CdSn₂Te₃ (P3̄m1, no. 164) by r²SCAN => formation energy per atom -0.31 eV atom⁻¹
AgIn₂ (Fm3̄m, no. 225) by PET-OMat-S (machine-learned potential) => formation energy per atom -0.05 eV atom⁻¹
InGa₂Sb₃ (P3m1, no. 156) by GGA-PBE (remark: doubtful: it includes the strain energy of another functional's geometry) => formation energy per atom -0.12 eV atom⁻¹
ScGa₂Al₃N₆ (Cm, no. 8) by GGA-PBEsol => formation energy per atom -1.18 eV atom⁻¹
CsAu₂Br₃ (Cmcm, no. 63) by optB88-vdW (remark: doubtful: it includes the strain energy of another functional's geometry) => formation energy per atom -0.79 eV atom⁻¹
pyrargyrite Ag3SbS3 (R3c) by GGA-PBEsol => formation energy per atom -0.13 eV atom⁻¹ [lab value: formation enthalpy -141 kJ/mol (powder, 298 K, EMF with solid electrolyte)]
Pb₂MgBr₆ (P3̄m1, no. 164) by PW91 (remark: doubtful: it includes the strain energy of another functional's geometry) => formation energy per atom -1.10 eV atom⁻¹
LiNbS₂ (P3m1, no. 156) by LDA (remark: doubtful: it includes the strain energy of another functional's geometry) => formation energy per atom -1.28 eV atom⁻¹
Zn₆S₄SeTe (P3m1, no. 156) by GGA-PBEsol => formation energy per atom -0.69 eV atom⁻¹
NbReSn₂S₈ (Pmm2, no. 25) by MS2 (remark: doubtful: it includes the strain energy of another functional's geometry) => formation energy per atom -0.38 eV atom⁻¹
Eu₆Co₆P₁₇ (I4̄3m, no. 217) by PBE+U => formation energy per atom -0.66 eV atom⁻¹
W₃NbS₄Te₄ (Pm, no. 6) by LAK (remark: doubtful: it includes the strain energy of another functional's geometry) => formation energy per atom -0.40 eV atom⁻¹
Hf₃Ti₂N₅ (I4/mmm, no. 139) by PET-OMat-S (machine-learned potential) => formation energy per atom -1.79 eV atom⁻¹
InGa2PBi2 (I-4m2) by SCAN (remark: doubtful: it includes the strain energy of another functional's geometry) => formation energy per atom -0.04 eV atom⁻¹
α-lead tin tetrafluoride (P4/nmm, no. 129) by r²SCAN+rVV10 => formation energy per atom -2.53 eV atom⁻¹
BeSiP2 (P-6m2) by optB88-vdW => formation energy per atom 0.42 eV atom⁻¹